Within PBEsol, GaAlP2 in P3m1 (at 0.5 GPa) is found to have an average volume per atom of 20.1 Å3/atom.

Within PET-MAD-S 1.6 (machine-learned potential), rhombohedral ordered In2S1.5Se1.5 in R32 (-3.6% (10-10) biaxial strain, out-of-plane dimension fixed) is found to have a strain energy of 33.16 meV/atom and a mean in-plane stress σ∥ (positive = tensile) of -6.707 GPa.

Within r2SCAN, a nanosheet of WReS4 (+1% uniaxial strain along the shortest lattice vector) is found to have a transverse in-plane strain ε_trans of -0.677 %.

rhombohedral Ge2O3H2 in R-3 (+2.25% [11-20]/[1-100] shear strain) was studied in rev-vdW-DF2, where its conduction-band effective mass equals 1.05 mₑ.

Within PBEsol, a nanosheet of HfSeTe is found to have a work function Φ of 4.83 eV.

Within r2SCAN, tetragonal KBiHf2S6 in P4/mmm is found to have an average volume per atom of 24.2 Å3/atom.

When unstrained Si (Fd-3m) is measured, the smallest direct gap is 3.48 eV. monoclinic silicon (Si) in C2/m ((001)-plane biaxial strain: +1.6%) was studied in r2SCANh (remark: doubtful: the step to a band edge, which was taken from another method's bands, may not hold here), where its theoretical min. direct gap equals 0.913 eV.

As measured, HfTiO4 (orthorhombic, Pbcn) has an optical gap of 3.42 eV (nanostructure, nanocrystalline sputtered film, allowed indirect transition, optical transmission). HfTiO4 in I-4m2 (at 12 GPa) was studied in HSE06, where its theoretical E_gap equals 3.73 eV.

When ZnCr2Se4 (Fd-3m) is measured, the density is 5.49 g/cm³ (spinel, pycnometric) and a = 10.443 Å (cubic). spinel ZnCr2Se4 was studied in PBEsol, where its D_calc equals 5.700 g/cc, its avg. NN distance rNN equals 2.458 Å, its lattice parameter a equals 10.42 Å and its mean Cr-site bond distance (CN = 6) equals 2.503 Å.

orthorhombic HfTaSiGe in Pmn21 was studied in r2SCAN, where its density of states within about 0.2 eV of the Fermi energy equals 0.482 states/eV per atom.

A nanosheet of ordered GaTe0.5Se0.5 (-0.5% equibiaxial in-plane strain) was studied in HSE06 (remark: doubtful), where its E_vac − E_VBM equals 5.97 eV.

Within PBE, orthorhombic CaLaAuSi3 in Amm2 (-2.25% (001) biaxial strain, out-of-plane dimension fixed) (remark: doubtful) is found to have a density of states within about 0.4 eV of the Fermi energy of 0.415 states/eV per atom.

HfSiC2 in R3m was studied in PBE, where its average volume per atom equals 13.3 Å3/atom.

Within r2SCAN, Tl3AsO3 in R3m is found to have a D_calc of 8.307 g/cc, an avg. NN distance rNN of 2.131 Å, a lattice parameter a of 8.805 Å, a unit-cell parameter c of 6.574 Å and a mean first-shell distance at the O site of 1.789 Å.

In the lab, GaSb (F-43m) shows a density of 5.61 g/cm³ (300 K). Within PBE, wurtzite GaSb in P63mc is found to have a lattice parameter a of 4.382 Å, a unit-cell parameter c of 7.224 Å, a D_calc of 5.294 g/cc and an avg. NN distance rNN of 2.689 Å.

cubic Ru5Rh3 in Im-3m was studied in WC, where its theoretical E_gap equals 0.00 eV.

orthorhombic Ag3Sn (+2.4% (001) biaxial strain, out-of-plane dimension fixed) was studied in PBEsol (remark: doubtful: the k-mesh, or the interpolation on it, may be too coarse), where its density of states within about 0.2 eV of the Fermi energy equals 0.255 states/eV per atom.

ZrTe2 in P-3m1 (+1% biaxial strain in the (0001) plane) was studied in r2SCAN+rVV10, where its theoretical E_gap equals 0.00 eV.

Experimentally, CaSO4 (Cmcm) has a = 6.992, b = 6.241, c = 7 Å (diffraction, on the paper's own axes). Experimentally, unstrained CaSO4 (Cmcm) has a density of 3 g/cm³ (298 K). anhydrite (calcium sulfate) in Cmcm ((100)-plane biaxial strain: +1%) was studied in PBEsol, where its lattice parameter a equals 6.969 Å, its b equals 6.245 Å, its unit-cell parameter c equals 7.073 Å, its D_calc equals 2.937 g/cc, its avg. NN distance rNN equals 1.633 Å and its minimum first-shell coordination distance d_min of Ca equals 2.368 Å.

Within GFN1-xTB (tight binding), TlTi5S8 in C2/m (-2.4% biaxial strain in the (001) plane) is found to have a density of states within about 0.4 eV of the Fermi energy of 2.093 states/eV per atom, a strain energy of 5.174 meV/atom and a mean in-plane stress σ∥ (positive = tensile) of -2.455 GPa.

Within r2SCAN, orthorhombic ordered Al0.25In0.5Ga0.25As0.5P0.5 in Pmm2 (remark: doubtful: it includes the strain energy of another functional's geometry) is found to have an E_f of -0.46 eV atom⁻¹.

monoclinic Na3WN3 in Cc was studied in PBEsol, where its conduction-band effective mass equals 0.81 mₑ.

Within r2SCAN, monoclinic GeSi2O6 in C2 (+1% (001) biaxial strain, out-of-plane dimension fixed) is found to have a strain energy of 0.338 meV/atom and a mean in-plane stress σ∥ (positive = tensile) of 0.918 GPa.

orthorhombic strontium hafnate (SrHfO3) in Cmcm (+1% [100] uniaxial strain) was studied in PBE, where its distance from oxygen to the furthest atom in its first coordination sphere equals 2.108 Å and its average lateral strain equals -0.182 %.

Within PBE, rhombohedral GdScTe2 in R-3m (+0.8% [1-100] uniaxial strain) is found to have a magnetic moment per atom of 1.68 Bohr magnetons per atom.

Co2NiIn in I4/mmm was studied in PBEsol, where its average volume per atom equals 12.5 Å3/atom.

CuPt-ordered Ga2PAs in R3m was studied in GFN1-xTB (tight binding), where its average volume per atom equals 23.2 Å3/atom.

tetragonal AgZn in P4/mmm was studied in PBE (remark: without LO-TO splitting), where its ω_max(Γ) equals 146 cm⁻¹.

In4P2AsSb in Cm was studied in GFN1-xTB (tight binding), where its average volume per atom equals 28.6 Å3/atom.

orthorhombic PdNiSn2 in Pmc21 was studied in r2SCAN, where its average volume per atom equals 18.1 Å3/atom.

Ba3N in P63/mcm (+0.5% uniaxial strain along [0001]) was studied in PBE, where its average volume per atom equals 45.6 Å3/atom.

SrMg2SnH8 in P-3m1 was studied in PET-OMat-S (machine-learned potential), where its E_f equals 0.06 eV atom⁻¹.